DFT results

- NbZrHf2N4(11-20) surface in P-6m2, 6.2 Å film: DFT-PBEsol WF 3.98 eV
- Ni2YLaGe4 in C2, As_Ge center (site 1 of 4), 1 in 16: DFT-PBEsol substitution energy E_sub -0.15 eV
- CoI2O6 in P2_1: r²SCAN+rVV10 highest spin moment of any atom 2.632 Bohr magnetons
- SrBi2O6 in P-31m, neutral Bi vacancy, 27-atom cell, from the pure elements: PET-OMat-S (machine-learned potential) defect formation enthalpy ΔH_f 8.19 eV
- AlV3Nb2 in R-3m: r²SCAN+SOC mean density of states in a window of roughly ±0.4 eV centred on E_F 1.048 states/eV per atom
- Ba2LaRuS3O3 in Fmm2: SevenNet-l3i5 (machine-learned potential) average volume per atom 21.1 Å³/atom
- ordered GaSe0.375S0.625 in P1, neutral V_Se center (site 1 of 3), 32-atom cell, from the pure elements: r²SCAN+D3(BJ) defect formation enthalpy ΔH_f 2.97 eV
- Ta2Co3Ni3Al4 in I4/mmm: TM (remark: doubtful: the average over energy may be far from the value at the Fermi level itself, and can even change the other way) mean density of states in a window of roughly ±0.4 eV centred on E_F 0.674 states/eV per atom
- TiCoSn in P63/mmc: DFT-r2SCAN average volume per atom 15.4 Å³/atom; vs observed: TiCoSn (F-43m): volume = 17.97 Å³/atom (diffraction)
- UNiSn in F-43m, Cu substituting for Ni, 1 in 8: DFT (LDA) substitution energy E_sub 0.87 eV
- Rh2FeTi3(110) surface in P4/mmm, 6.2 Å film: DFT (LDA) WF 4.62 eV
- Mn2Fe3Co2 in C2/m, (110) surface, 3.8 Å film: PBEsol+DMFT largest persistent d-electron local moment in the paramagnet 3.724 Bohr magnetons, largest unscreened (instantaneous) d-shell local moment 3.839 Bohr magnetons
- Al5V4 in I4/mmm: BEEF-vdW mean density of states in a window of roughly ±0.4 eV centred on E_F 0.737 states/eV per atom
- IrRh2Co4 in C2/m, (100) surface, 8.5 Å film: DFT-HSE06 mean density of states in a window of roughly ±0.2 eV centred on E_F 0.374 states/eV per atom, spin polarization ratio near the Fermi energy -30.35 %, highest spin moment of any atom 2.355 Bohr magnetons
- Fr2AsOF5 in I4mm: DFT (LDA) average high-frequency dielectric constant 2.207, static refractive index n(0) averaged over directions 1.486, double refraction (n_e − n_o) 0.001
- Pd2GeSi in P4mm: PET-MAD-S 1.6 (machine-learned potential) C44 49.46 GPa, ν (Hill average) 0.341